Calculated properties

According to isotropic Eliashberg theory in PBEsol, D019 Ti3In (P63/mmc) has a superconducting transition temperature from isotropic Eliashberg theory of 0.0 K.

At the isotropic Eliashberg theory in PBEsol level, Mo5Re3 (Im-3m) shows a superconducting transition temperature from isotropic Eliashberg theory of 15.4 K.

According to isotropic Eliashberg theory in PBEsol, Ti2AuC MAX phase has a superconducting transition temperature from isotropic Eliashberg theory of 1.7 K.

At the isotropic Eliashberg theory in PBEsol level, LaRhP (P6_3/mmc) shows a superconducting transition temperature from isotropic Eliashberg theory of 13.9 K. Experiment gives LaRhP (phase not stated) a superconducting temperature of 2.5 K.

According to isotropic Eliashberg theory in PBEsol, NaPtGa2 (Fm-3m) has a superconducting transition temperature from isotropic Eliashberg theory of 0.6 K.

At the isotropic Eliashberg theory in PBEsol level, ZrCu4In (F-43m) shows a superconducting transition temperature from isotropic Eliashberg theory of 0.2 K.

According to isotropic Eliashberg theory in PBEsol, Mg2IrH4 (C2/m) has a superconducting transition temperature from isotropic Eliashberg theory of 6.2 K.

According to isotropic Eliashberg theory in PBEsol, niobium(II) sulfide (P-6m2) has a superconducting transition temperature from isotropic Eliashberg theory of 15.6 K.

At the isotropic Eliashberg theory in r²SCAN level, Pd2AgH2 (P-3m1) shows a superconducting transition temperature from isotropic Eliashberg theory of 1.1 K.

According to isotropic Eliashberg theory in PBEsol, LiIrGa2 (Fm-3m) has a superconducting transition temperature from isotropic Eliashberg theory of 3.7 K. Experiment gives it a superconducting temperature of 2.94 K (by heat capacity, on a polycrystal).

According to isotropic Eliashberg theory in PBEsol, PdCuBe2 (P4/mmm) has a superconducting transition temperature from isotropic Eliashberg theory of 0.1 K.

According to isotropic Eliashberg theory in PBEsol, KRu2As2 (I4/mmm) has a superconducting transition temperature from isotropic Eliashberg theory of 0.0 K.

At the isotropic Eliashberg theory in PBEsol level, KGa2 (Imma) shows a superconducting transition temperature from isotropic Eliashberg theory of 7.2 K.

According to isotropic Eliashberg theory in r²SCAN, BaPdSi3 (I4mm) has a superconducting transition temperature from isotropic Eliashberg theory of 3.4 K.

At the isotropic Eliashberg theory in PBEsol level, half-Heusler HfRuSb shows a superconducting transition temperature from isotropic Eliashberg theory of 2.3 K.

At the isotropic Eliashberg theory in PBEsol level, SrLa5Cd2 (P4/mmm) shows a superconducting transition temperature from isotropic Eliashberg theory of 7.5 K.